compound & space group & observed & theory & remark & static dielectric constant \\
\hline
orthorhombic perovskite terbium orthoferrite & - & static permittivity 21.7 (orthorhombic perovskite, single crystal, along c, 300 K, infrared reflectivity fit) & HSEsol & - & 24 \\
wurtzite CdS & P63mc & static permittivity 9.12 & PBE0 & - & 9 \\
CsCl-type cesium bromide & - & static permittivity 6.51 (298 K, at 2 MHz) & r2SCANh & - & 7 \\
thortveitite-type manganous pyrophosphate & - & static permittivity 7.34 (powder, microwave dielectric measurement) & PBE+D3 & D3 may have made this false & 12 \\
lithium hydride & Fm$\bar{3}$m, #225 & static permittivity 12.9 (298 K, lithium-7 isotope) & r2SCAN+D4 & - & 13 \\
rhombohedral bismuth(III) telluride & - & static permittivity 75 (along c) & BLYP & it relaxed far from the starting structure & 75 \\
cubic boron nitride & - & static permittivity 7.1 (zincblende) & PBE0 & - & 7 \\
melilite-type dicalcium magnesium disilicate & - & static permittivity 8 (along c, 295 K, capacitance) & r2SCAN+D3 & - & 10 \\
cubic iron disulphide & - & static permittivity 24.11 & HSEsol & - & 11 \\
BaY$_{2}$ZnO$_{5}$ & Pnma, #62 & static permittivity 15.4 (ceramic, microwave frequency) & r2SCAN+D3 & - & 19 \\
aragonite (calcium carbonate) & - & static permittivity 8.67 (aragonite, at 1 MHz) & DFT (PBEsol) & - & 10 \\
tetragonal cadmium diphosphide & - & - & revPBE & - & 12 \\
B1 potassium bromide & - & static permittivity 4.9 & r2SCAN+rVV10 & - & 5 \\
β-gallia & C2/m, #12 & static permittivity 10 (β, monoclinic) & r2SCAN+D3 & - & 11 \\
NaBrO3 & P213 & static permittivity 5.7 (298 K, unclamped, at 1 kHz) & HSE06 hybrid DFT & - & 6 \\
BaEr$_{2}$ZnO$_{5}$ & Pnma, #62 & static permittivity 16.3 (ceramic, at 9.9 GHz) & HSE06+D3 & - & 17 \\